Pb₄PdPtBa₂ (space group Amm2), lattice parameters set to Ba₂PtPdSn₄ values by r²SCAN -> mean nearest-neighbour distance 2.970 angstrom, mean distance between the lead site and the 8 closest atoms 3.157 angstrom
ordered Mo₀.₅W₀.₅Si₂ (space group P4/nmm) by MACE-MPA-0 (machine-learned potential) (remark: without LO-TO splitting) -> ω_max(Γ) 402 cm^-1
C₆H₄BCl₃N₂Se (space group C2/m), P = 1.5 GPa by rVV10 -> cell volume per atom 13.0 Å^3/atom [experiment: C6H4BCl3N2Se (C2/m) at ambient pressure: volume = 14.43 Å³/atom (296 K, diffraction)]
ordered In₀.₂₅Ga₀.₇₅P (space group P3m1) by PBEsol+D3(BJ) -> cell volume per atom 21.2 Å^3/atom
C10H4F2O2S (space group Pnma), at 3 GPa by LDA -> computed bandgap 2.89 eV
C₂₀H₁₆Cl₄Cu₄As₄ (space group P1̄) by HSE06+D3(BJ) -> cell volume per atom 12.6 Å^3/atom
AlZn₃ScO₆ (space group R3m) by HSE06 -> heat of formation -2.42 eV per atom
C₆FI₂N₃O₆ (space group C2), under uniaxial strain of +1% in the [001] direction by HSE06+D3 -> cell volume per atom 17.1 Å^3/atom
CoPbCsH₆ (space group Cm) by r²SCAN -> heat of formation -0.05 eV per atom
IrMn₄Ta₅ (space group P4/mmm) by r²SCAN -> heat of formation -0.18 eV per atom
CuMgF₆ (space group C2/m) by PBEsol+DMFT -> max. long-lived d moment (PM state) 0.677 μ_B, largest instantaneous d-electron local moment 1.275 μ_B, QP mass enhancement 2.113
WNi3 (space group P63/mmc), +2.4% biaxial strain in the (11-20) plane by r²SCAN -> cell volume per atom 12.0 Å^3/atom
MgCu₃ (space group Pm3̄m), lattice parameters set to Cu₃Ag values by HSE06 -> computed bandgap 0.00 eV
IrMoNb₂O₈ (space group Imm2) by PET-OMat-S (machine-learned potential) (remark: without LO-TO splitting) -> ω_max(Γ) 777 cm^-1
Au₃InO₆ (space group P1̄) by PBEsol (remark: doubtful: it relaxed to a cell whose proportions differ from the given one's by over 8%) -> heat of formation -0.57 eV per atom
Y2GeBr2 (space group P-3m1) by LDA -> cell volume per atom 26.9 Å^3/atom
Hg2MgTe3 (space group P-3m1) by PET-OMat-S (machine-learned potential) -> second-order elastic constant C11 48.44 GPa, second-order elastic constant C12 43.98 GPa, second-order elastic constant C13 31.20 GPa, second-order elastic constant C33 61.44 GPa, second-order elastic constant C44 -35.21 GPa
HgK₂SiSe₄ (space group I4̄2m) by LDA -> cell volume per atom 25.1 Å^3/atom
CdPb₃Se₄ (space group I4/mmm) by WC -> heat of formation -0.57 eV per atom
C₈H₉N₃O₂Se₂ (space group P1̄) by BEEF-vdW (remark: doubtful) -> conduction-band effective mass 7.70 m0
Pd₃MnZr₄ (space group P4/mmm) by PBEsol -> frequency of the lowest Γ-point optical mode (negative values denote imaginary frequencies) 45.73 cm^-1
VLiBr₄ (space group P2/m), uud state by rVV10 -> maximum atom-resolved spin moment 1.900 μ_B, energy with respect to the calculation started from parallel spins 10.15 meV per V atom
PtLaGe₂ (space group Cmcm), under uniaxial strain of +2.4% in the [010] direction by SevenNet-l3i5 (machine-learned potential) -> E_strain 2.676 meV atom⁻¹, σ (uniaxial, tension positive) 1.648 GPa
AuCs₂As (space group Cmcm) by r²SCAN -> transverse elastic wave velocity in the polycrystal 0.982 km s⁻¹, Debye temperature from elastic constants 98.60 K
SrCsCO₃F (space group P6̄m2), (112̄0) plane strained biaxially by -3%, remaining dimensions unchanged by DD-PBE0 -> computed min. direct gap 8.267 eV
La2Ni2SnSiN2 (space group P4mm) by r²SCAN -> lattice parameter a 3.847 angstrom, c-axis lattice parameter 9.014 angstrom, ρ 7.095 g/cm³, mean nearest-neighbour distance 2.164 angstrom
AgNiNb₆ (space group Pm3̄) by r²SCAN -> cell volume per atom 17.1 Å^3/atom
Pt₄TaS₇Se₃ (space group P3m1) by r2SCAN+D3(BJ) -> mean density of states in a window of roughly ±0.4 eV centred on E_F 0.191 states/eV per atom
MoPd3Ni (space group C2/c) by r²SCAN -> mean distance between the palladium site and the 12 closest atoms 2.714 angstrom
BaLaNSe (space group Pca21) by MACE-MPA-0 (machine-learned potential) -> cell volume per atom 30.5 Å^3/atom
Sc₂Sr₂BaO₆ (space group I4/mmm) by r2SCAN+D3(BJ)-ATM -> heat of formation -3.38 eV per atom
C38H22 (space group P21/c) by PET-MAD-S 1.6+D3(BJ) (machine-learned potential) (remark: without LO-TO splitting) -> ω_max(Γ) 3185 cm^-1